orthorhombic Al$_2$SiO$_5$ (Pnnm); the RPA on the bulk modulus (on r²SCAN's orbitals); random phase approximation (RPA) bulk modulus B: 154 GPa [experiment: bulk modulus 158 GPa (andalusite, single crystal, Reuss average from single-crystal constants, Brillouin scattering)]
monoclinic AlInSr (C2/m); the RPA on the bulk modulus (on r²SCAN's orbitals); random phase approximation (RPA) bulk modulus B: 46 GPa
wolframite-type WMgO$_4$; the RPA on the bulk modulus (on r²SCAN's orbitals); random phase approximation (RPA) bulk modulus B: 151 GPa [experiment: bulk modulus 144 GPa (single crystal, high-pressure single-crystal diffraction of Macavei and Schulz)]
Ir4ZnAl3 (Pmmm); the RPA on the bulk modulus (on r²SCAN's orbitals); random phase approximation (RPA) bulk modulus B: 232.6 GPa
orthorhombic WHfSi (Pnma); the RPA on the bulk modulus (on r²SCAN's orbitals); random phase approximation (RPA) bulk modulus B: 209 GPa
MnP-type SnPd; the RPA on the bulk modulus (on r²SCAN's orbitals); random phase approximation (RPA) bulk modulus B: 117 GPa
trigonal MgLi$_4$Ge (P$\bar{3}$m1); the RPA on the bulk modulus (on r²SCAN's orbitals); random phase approximation (RPA) bulk modulus B: 30.2 GPa
orthorhombic barium nickel oxide (BaNiO2) (Cmcm); the RPA on the bulk modulus (on r²SCAN's orbitals); random phase approximation (RPA) bulk modulus B: 84.2 GPa
orthorhombic Ga$_3$ZrY (Cmcm); the RPA on the bulk modulus (on r²SCAN's orbitals); random phase approximation (RPA) bulk modulus B: 95.2 GPa
tetragonal Y$_2$SbO$_2$ (I4/mmm); the RPA on the bulk modulus (on r²SCAN's orbitals); random phase approximation (RPA) bulk modulus B: 82 GPa
cubic PaTlO$_3$ (Pm$\bar{3}$m); the RPA on the bulk modulus (on r²SCAN's orbitals); random phase approximation (RPA) bulk modulus B: 156 GPa
tetragonal HgAg$_2$SiSe$_4$ (I$\bar{4}$2m); the RPA on the bulk modulus (on r²SCAN's orbitals); random phase approximation (RPA) bulk modulus B: 57.8 GPa